Simulation summary

Within DFT-r2SCAN, W2Si3 (I4/mmm, tetragonal) (lattice fixed to that of W2Al3) is found to have a resistivity times mean free path, ρλ (along c) of 9.512 10⁻¹⁶ Ω m². ScAlGaN3 (P3m1, trigonal) was studied in PET-OMat-S+D3(BJ) (machine-learned potential), where its elastic constant C44 equals 119.6 GPa, its Poisson's ratio (Hill average) equals 0.248, its longitudinal speed of sound in a polycrystal equals 8.896 km/s, its transverse speed of sound in a polycrystal equals 5.149 km/s and its elastic Debye temperature equals 798.7 K. Experiment gives Rb2SnCl6 (Fm-3m) at ambient pressure an optical gap of 4.42 eV (powder, diffuse reflectance). vacancy-ordered double perovskite rubidium hexachlorostannate (external pressure of 0.5 GPa) was studied in DFT-PBEsol, where its calculated smallest direct gap equals 2.372 eV. BaGeF6 (barium hexafluorogermanate) (R-3m, rhombohedral) was studied in B3LYP, where its calculated band gap equals 8.52 eV. In experiments on BP (F-43m), the volume is 11.77 Å³/atom (diffraction). Within PBE+D2, c-boron phosphide is found to have a volume of 11.5 Å³ per atom. CsBiSe2 (R-3m) was studied in DFT-PBEsol, where its elastic constant C33 equals 63.57 GPa, its elastic constant C44 equals 23.24 GPa, its Poisson's ratio (Hill average) equals 0.269, its longitudinal speed of sound in a polycrystal equals 3.110 km/s, its transverse speed of sound in a polycrystal equals 1.748 km/s and its elastic Debye temperature equals 180.4 K. CaCu5 (P6/mmm, hexagonal) was studied in DFT-PBEsol, where its resistivity from phonons at 300 K (in the basal plane) equals 6.880 μΩ cm, its electron-phonon coupling constant λ equals 0.198 and its electrons' mean free path at 300 K equals 16.83 nm. Within PET-MAD-S 1.6 (machine-learned potential), full-Heusler LiPd2Ge (ε_[001] = -1%, uniaxial) is found to have a lowest optical phonon at the zone centre (negative if imaginary) of 115.4 cm⁻¹.